## cadmium tin phosphide (CdSnP2) (#122), with the lattice vectors of CdGeP2
B1WC results
calculated electronic band gap: 1.71 eV
experimental value: unstrained CdSnP2 (I-42d): band gap = 1.17 eV

## CsPbInCl6 (#149), -1.6% axial strain in the [11-20] direction
PBEsol+D3(BJ) results
calculated lowest direct bandgap: 3.574 eV

## B2NP (#26), -1.2% (100) biaxial strain
r2SCAN results
cell parameter a: 2.894 Å
unit-cell edge length b: 4.970 Å
lattice parameter c: 4.726 Å
mass density: 3.254 g/cm3
mean nearest-neighbour distance: 1.688 Å
minimum first-shell distance around B: 1.590 Å

## AgNiSb2 (#164)
r2SCAN results
ab-plane ρ × λ: 11.70 10⁻¹⁶ Ω m²
product of resistivity and electron mean free path along the c direction: 21.99 10⁻¹⁶ Ω m²

## Ba2AuP (#225)
SOGGA11 results
mean atomic volume: 31.3 Å3/atom

## RuCoGaGe (#216)
r2SCAN results
average DOS within approximately ±0.2 eV of the Fermi level: 0.420 states/eV per atom
Fermi-surface average of vF: 2.834 10⁵ m/s
Drude plasma energy ħω_p averaged over directions: 3.826 eV
product of resistivity and electron mean free path, averaged over directions: 20.00 10⁻¹⁶ Ω m²

## SrCuTeF (#129), -2.4% axial strain in the [100] direction
LDA results
elastic strain energy: 3.450 meV atom⁻¹
axial stress under uniaxial loading (tensile positive): -2.299 GPa

## fergusonite LaNbO4 (C2/c), +2.4% biaxial strain in the (001) plane
PBEsol results
elastic strain energy: 5.552 meV atom⁻¹
mean biaxial stress (tension positive): 2.229 GPa

## ScZn3AlO6 (#160)
r2SCAN+D3(BJ)-ATM results
formation energy: -2.53 eV per atom

## Pd2Cu2InSn (#107), -0.8% (110) biaxial strain
PBEsol results
lowest optical phonon frequency at Γ (imaginary shown as negative): 75.07 cm-1

## La2OSeF2 (#166)
HSE06 results
cell parameter a: 4.146 Å
lattice parameter c: 44.60 Å
mass density: 6.163 g/cm3
mean nearest-neighbour distance: 2.517 Å
experimental value: a = 4.181, c = 44.782 Å (single crystal, single-crystal X-ray diffraction)

## SrMgYWO6 (#8)
HSE06 results
θD^el: 479.1 K